First-principles data

## Am$_{6}$O$_{12}$Y [R-3]
r2SCAN results
cell volume per atom: 14.7 Å³/atom

## Ti3Fe8Al [P3m1]
r2SCAN results
cell volume per atom: 13.1 Å³/atom

## Br$_{2}$Ca$_{6}$IN$_{3}$ [P-3m1]
r2SCAN results
cell volume per atom: 21.1 Å³/atom

## AgCs$_{5}$F [C2/c]
r2SCAN results
cell volume per atom: 81.2 Å³/atom

## AlCGdO [R-3m]
r2SCAN results
cell volume per atom: 13.8 Å³/atom

## AsCuF$_{5}$ [C2/c]
r²SCAN+rVV10 results
cell volume per atom: 13.0 Å³/atom

## AlPt$_{4}$Si$_{3}$Zr$_{2}$ [P-4m2]
r2SCAN results
cell volume per atom: 16.3 Å³/atom

## Ag$_{5}$InZn$_{4}$ [P4/mmm]
r2SCAN results
cell volume per atom: 16.4 Å³/atom

## CaPt$_{7}$Si$_{2}$Sr$_{2}$ [R-3m]
r2SCAN results
cell volume per atom: 18.7 Å³/atom

## Ca2VN3 [C2/c]
r2SCAN results
cell volume per atom: 14.0 Å³/atom
expt.: volume 14.09 Å³/atom (293 K, diffraction)

## As$_{2}$CoCu$_{2}$O$_{8}$ [P-1]
r²SCAN+U results
cell volume per atom: 11.9 Å³/atom

## Mn2Zn [Cmcm]
r2SCAN results
cell volume per atom: 14.3 Å³/atom

## Nb$_{2}$SiTe$_{4}$ [P-1]
r²SCAN+rVV10 results
cell volume per atom: 25.9 Å³/atom

## InMgPdSc [F-43m]
r2SCAN results
cell volume per atom: 18.5 Å³/atom

## In$_{3}$Sc$_{5}$Zr [P6$_{3}$/mcm]
r2SCAN results
cell volume per atom: 22.9 Å³/atom

## C$_{2}$Sc$_{3}$Sn$_{2}$Ti [P3m1]
r2SCAN results
cell volume per atom: 17.3 Å³/atom